DFT results

At the HSE06@PBE level, Ga3PAs2 (100) in Imm2 (4.0 Å thin film) shows a calculated band-gap energy of 2.31 eV. According to HSE06@PBE, GeSi5 (11-20) in P3m1 (5.8 Å slab, dangling bonds saturated with H) has a calculated band-gap energy of 2.15 eV. At the HSE06@PBE level, a two-dimensional (2D) nanosheet of ordered InTe0.25Se0.25S0.5 in Cm (3-layer slab) shows a calculated band-gap energy of 1.39 eV. At the hybrid DFT (HSE06) level, a (11-20) film of In2PSb (about 9 Å thick ({110} on the underlying cubic axes), with As for the outermost Sb) shows a calculated band-gap energy of 1.53 eV. At the DFT-PBEsol level, the (100) surface of In4AlP2As3 in C2 (18.7 Å film) shows a calculated band-gap energy of 0.91 eV. According to PBE+D3, a two-dimensional (2D) nanosheet of CdI2 in R-3m (2-layer slab) has a calculated band-gap energy of 2.40 eV. Experiment gives bulk CdI2 (phase not stated) a band gap of 3.48 eV. According to PBE+D3(BJ), KSrCO3F (11-20) in P-6m2 (13.1 Å thin film) has a calculated band-gap energy of 3.62 eV. Experiment gives bulk KSrCO3F (P-6m2) an optical gap of 6.36 eV (single crystal, UV transmission cut-off wavelength). According to DFT (r2SCAN), a two-dimensional (2D) nanosheet of Ta2ZnS4 in P-3m1 (2-layer slab) has a calculated band-gap energy of 0.00 eV. At the DFT-PBE level, Co3Cu2 (001) in C2/m (3.9 Å thin film) shows a calculated band-gap energy of 0.00 eV. At the vdW-DF2 level, TiTa2 in P-3m1 shows a calculated band-gap energy of 0.00 eV. At the HSE06+D3(BJ) level, ordered Ga0.75Al0.25As (11-20) in P3m1 (6.0 Å thin film) shows a calculated band-gap energy of 1.48 eV. Measurements on Ga0.75Al0.25As (alloy, F-43m) find a band gap of 1.81 eV (film, 300 K, direct, reflectivity). At the HSE06@PBE level, a two-dimensional (2D) nanosheet of ordered In0.5Ga0.5Se in P63mc (2-layer slab) shows a calculated band-gap energy of 1.72 eV.